orthorhombic MnCs2Se2 in #72 by r²SCAN (remark: not the ground state) => unit-cell edge length a 7.591 angstrom, unit cell dimension b 14.48 angstrom, c-axis lattice parameter 6.779 angstrom [lab value: a = 7.589, b = 14.323, c = 6.684 Å (diffraction, on the paper's own axes)]
tetragonal Ta4ZrC5 in #139, neutral tantalum vacancy defect (v_Ta) (site 1 of 2), 50-atom supercell, elemental reference states by r2SCAN-L (remark: doubtful: it includes the strain energy of another functional's geometry) => defect formation enthalpy ΔH_f 3.78 eV
Nb4W2Mo3 in P-3m1, Zr substituting for Nb (14-fold site), 1 in 16 by HSE => substitution energy 0.69 eV
trigonal RhRu2 in #156, palladium-for-rhodium substitution (Pd_Rh) (site 4 of 4), Pd doping level: 25% by GGA-PBEsol => DOS within ~0.4 eV of E_F 0.979 states/eV per atom
(001) monoclinic Cs2Po5 surface in #12, slab thickness = 15.9 Å by HSEsol => electron affinity (EA) 3.10 eV
Cs4ClI3 in Cmmm, neutral Cl interstitial, 32-atom cell by r²SCAN => total magnetization of the cell 1 μ_B, maximum local spin moment 0.421 μ_B
(10-11) α-Ti surface, slab thickness = 11.0 Å by GGA-PBEsol => DOS within ~0.2 eV of E_F 1.669 states/eV per atom
MgAl2O4 spinel in Fd-3m, Co substituting for Mg, 1 in 8 by r²SCAN => substitution energy 3.71 eV
monoclinic Cd2PbSeTe2 in #8 by HSE => unit-cell edge length a 15.48 angstrom, unit cell dimension b 4.546 angstrom, c-axis lattice parameter 6.656 angstrom, ρ 5.802 g cm⁻³, mean nearest-neighbor separation 2.787 angstrom, β angle of the conventional unit cell 110.6 °
Ag5Ge2O6 in P-31m, neutral Ag vacancy (10-fold site), 39-atom cell, from the pure elements by MACE-MPA-0 (machine-learned potential) => defect formation enthalpy ΔH_f -0.39 eV
(100) tetragonal Ni3Ta2 surface in #129, slab thickness = 9.4 Å by HSEsol (remark: doubtful: it includes the strain energy of another functional's geometry) => surface energy γ 3.36 J/m²
W2SSe3 in Pmm2, P substituting for Se (site 1 of 3), 1 in 12 by rVV10 => substitution energy 1.06 eV
(10-10) trigonal Nb2C surface in #164, slab thickness = 10.8 Å by PET-OMat-S (machine-learned potential) => surface energy γ 2.76 J/m²
low-pressure Mg3BN3, tellurium-for-magnesium substitution (Te_Mg) (4-fold site), 1 out of 18 by MVS => calculated maximum gap around the Fermi energy 1.063 eV, calculated HOMO-LUMO gap 1.063 eV
tetragonal Cu2Nb3 in #139 by GGA-PBEsol => frequency of the lowest Γ-point optical mode (negative values denote imaginary frequencies) 104.6 cm-1
Rb3As2 in C2/c, neutral Li interstitial, 30-atom cell, As-rich by HSE (remark: doubtful: it includes the strain energy of another functional's geometry) => defect formation enthalpy ΔH_f -0.38 eV